How well do first-principles methods describe fcc Fe (Fm-3m)?

C44: calculated: PBE 184.7 GPa; PBE+rVV10L 192.3 GPa; PET-OMat-S (machine-learned potential) 169.3 GPa | expt.: 77 GPa (γ (fcc), single crystal, 1428 K, adiabatic, approximate)
Lattice constant a: calculated: r²SCAN 3.647 Å; PBE 3.481 Å | expt.: 3.647 Å (γ, fcc, above 912 C); 3.647 Å (γ); 3.63 Å (γ, fcc); 3.65 Å (γ)
Young's modulus: calculated: PBE+rVV10L 359.9 GPa; PET-OMat-S (machine-learned potential) 230.1 GPa; PBE 344.2 GPa | expt.: 120 GPa (austenite (fcc), 1185 K, dynamic technique)
C12: calculated: PBE+rVV10L 151.1 GPa; PET-OMat-S (machine-learned potential) 79.46 GPa | expt.: 122 GPa (fcc, 1428 K)
Bulk modulus: calculated: PBE+rVV10L 216.9 GPa; PET-OMat-S (machine-learned potential) 109.5 GPa | expt.: 127 GPa (fcc, zero-pressure value from linear pressure fit, synchrotron X-ray diffraction)
Volume: calculated: PBE 10.65 Å³/atom; the RPA on the volume (on r2SCAN's orbitals) 12.56 Å³/atom; SevenNet-l3i5 (machine-learned potential) 10.66 Å³/atom; EAM (force field) 11.94 Å³/atom; MS-B86bl 11.91 Å³/atom; AM05 11.27 Å³/atom; PBEsol 9.898 Å³/atom; r²SCAN 12.14 Å³/atom; PET-OMat-S (machine-learned potential) 10.32 Å³/atom; PBE+D2 9.895 Å³/atom; MACE-MPA-0 (machine-learned potential) 10.29 Å³/atom; MS2 11.88 Å³/atom; LDA 9.592 Å³/atom; MEAM (force field) 11.78 Å³/atom | expt.: 11.58 Å³/atom (diffraction); 11.89 Å³/atom (diffraction)
Cohesive energy: calculated: r²SCAN 4.56 eV/atom | expt.: 95.2 kcal/mol, or 4.13 eV per atom (γ, standard sublimation enthalpy)
Band gap: calculated: PBE+D2 0.00 eV; r²SCAN 0.00 eV; SCAN 0.00 eV; PW91 0.00 eV; PBE+rVV10L 0.00 eV; AM05 0.00 eV; LDA (VWN) 0.00 eV; MS2 0.00 eV; HSE06 0.00 eV; r2SCAN+SOC 0.00 eV; MS-B86bl 0.00 eV | expt.: 0 eV (gamma, metallic, no gap)
C11: calculated: PBE+rVV10L 348.4 GPa; PET-OMat-S (machine-learned potential) 169.6 GPa | expt.: 154 GPa (fcc, 1428 K)
Density: calculated: r²SCAN 7.64 g/cm³; PBE 8.704 g/cm³ | expt.: 7.65 g/cm³ (γ, fcc, high-temperature phase)